compound  space group  case  theory  remark  result  expt.
Hg2F  P-3m1  on the lattice of Ag2F  DFT (PBEsol)  -  mean nearest-neighbour (NN) spacing 2.419 Å; ⟨d⟩ from the Hg site to its 3 NNs 2.419 Å  -
PdPt$_3$Ni$_4$Si$_8$ (palladium platinum nickel silicide)  Pm  -  DFT (PBEsol)  -  shortest Si nearest-neighbour distance 2.261 Å; first-shell Si bond distance (max.) 2.837 Å  -
W$_2$GeSi$_3$  Amm2  -  DFT (PBE)  -  first-shell W bond distance (max.) 2.725 Å  -
cubic perovskite CsZnF$_3$  -  -  DFT (LDA)  doubtful  directional harmonic mean hole mass ⟨1/m$_h$*⟩⁻¹ 1.148 m0  -
CaCo$_2$SnO$_6$ (calcium cobalt tin oxide)  R32  pressure: 9 GPa  PET-OMat-S (machine-learned potential)  -  volume 9.8 Å3/atom  -
rhodochrosite (manganous carbonate)  -  -  DFT (PBE)  doubtful  directional harmonic mean hole mass ⟨1/m$_h$*⟩⁻¹ 3.381 m0  -
YNbO$_4$ (yttrium niobium oxide)  Cmmm  -  DFT (PBEsol)  -  directional harmonic mean hole mass ⟨1/m$_h$*⟩⁻¹ 2.254 m0  -
As$_2$SeTe$_2$  C2/m  -  PBE+D3(BJ)  -  ΔE$_f$ 0.00 eV per atom  -
WMoO$_2$S$_2$  P$\bar{6}$m2  -  rSCAN  doubtful: it includes the strain energy of another functional's geometry  ΔE$_f$ -1.35 eV per atom  -
NiSi  P4/mmm  -  RPBE  -  D(E) averaged from about 0.4 eV below to about 0.4 eV above E$_F$ 0.367 states/eV per atom  -
Pb$_2$FeTaO$_6$ (lead iron tantalum oxide)  Pmm2  -  DFT (PBEsol)  not the ground state  D(E) averaged from about 0.2 eV below to about 0.2 eV above E$_F$ 0.241 states/eV per atom; spin polarization P close to the Fermi level -56.43 %; maximum local spin moment 3.563 μB  Pb2FeTaO6 (alloy, R3m): ordered moment 3.08 μB (for Fe, 10 K, neutron powder diffraction)
Li$_5$Cl$_4$Br  I4/mmm  pressure: 16 GPa  LDA (VWN)  -  CBM effective mass 0.38 m0  -